Computed values

Task: estimate the PET-OMat-S+D3(BJ) (machine-learned potential) result for marcasite-type FeSe₂ [Pnnm].
Answer: volume per atom 16.0 Å³/atom
Experiment gives it a volume of 16.61 Å³/atom (diffraction).

Q: What does PET-OMat-S (machine-learned potential) give for Sn₂AgPd [P3̄m1]?
A: The bulk modulus B0 is 64 GPa.

Q: What does PET-OMat-S (machine-learned potential) give for RuIrCuAg [P4mm] (remark: without LO-TO splitting)?
A: The top zone-centre optical mode is 237 cm^-1.

Task: estimate the DFT (PBE) result for NbTa [Pm3̄m].
Answer: elastic tensor component C44 47.64 GPa, orientationally averaged unscreened plasma frequency 8.874 eV, ρ × λ (directional average) 4.099 10⁻¹⁶ Ω m², Poisson's ratio (Hill) 0.375, longitudinal sound velocity vl (polycrystalline) 4.481 km s⁻¹ and S-wave velocity of the polycrystalline material 2.003 km s⁻¹

Q: What does DFT (r2SCAN) give for TiNbN2 [P-6m2] (on the lattice of TiMoN2)?
A: The basal-plane ρλ is 10.15 10⁻¹⁶ Ω m² and the ρ0λ along c is 21.49 10⁻¹⁶ Ω m².

Task: estimate the DFT (PBEsol) result for cubic Laves phase W₂Zr (+1% (110) biaxial strain).
Answer: ρ(300 K) 11.9 μΩ cm

Q: What does DFT (PBEsol) give for cubic Laves phase Al₂La (remark: without LO-TO splitting)?
A: The top zone-centre optical mode is 329 cm^-1.

Task: estimate the DFT (PBEsol) result for rock-salt MgSe [Fm-3m].
Answer: polycrystalline shear modulus in the Voigt-Reuss-Hill approximation 44.53 GPa, modulus of elasticity (Hill average) 108.9 GPa, elastic tensor component C11 127.8 GPa, elastic tensor component C12 34.30 GPa and elastic tensor component C44 43.11 GPa

Q: What does PET-MAD-S 1.6 (machine-learned potential) give for Ru₂Nb₄CN [P3̄m1]?
A: The enthalpy of formation is -0.54 eV per atom.

Task: estimate the PBE+D3(BJ) result for alpha-Ca (-1.5% (001) biaxial strain).
Answer: basal-plane ρλ 12.43 10⁻¹⁶ Ω m², ρ0λ along c 12.51 10⁻¹⁶ Ω m², ΔE vs. the undeformed cell 1.141 meV/atom and average in-plane stress (tensile positive) -0.302 GPa

Q: What does DFT (PBEsol) give for HgY [Pm3̄m]?
A: The volume per atom is 24.7 Å³/atom.
When it is measured, the volume is 24.92 Å³/atom (diffraction).

Task: estimate the DFT (LDA) result for hexagonal La₂O₂S (external pressure of 8 GPa).
Answer: volume per atom 17.7 Å³/atom
Experiment gives La2O2S (P-3m1) at ambient pressure a volume of 19.70 Å³/atom (diffraction).

Task: estimate the DFT (PBE) result for Pd.
Answer: D(E) averaged from about 0.2 eV below to about 0.2 eV above EF 2.230 states/eV per atom, Fermi-surface average of vF 2.754 10⁵ m/s, orientationally averaged unscreened plasma frequency 7.024 eV and ρ × λ (directional average) 4.360 10⁻¹⁶ Ω m²
In the lab, it shows a plasma energy of 6.5 eV (crystalline, Drude range up to 0.16 eV, damping 0.16 eV, optical).

Q: What does DFT (PBEsol) give for AlPSe₄ [I4̄] (remark: without LO-TO splitting)?
A: The top zone-centre optical mode is 423 cm^-1.

Q: What does MS2 give for zinc-blende GaP [F-43m] (at 2 GPa)?
A: The volume per atom is 20.3 Å³/atom.
Experiment gives GaP (F-43m) at ambient pressure a volume of 20.24 Å³/atom (diffraction).

Q: What does PET-MAD-S 1.6 (machine-learned potential) give for Al₂WTi [P4/mmm]?
A: The enthalpy of formation is -0.21 eV per atom.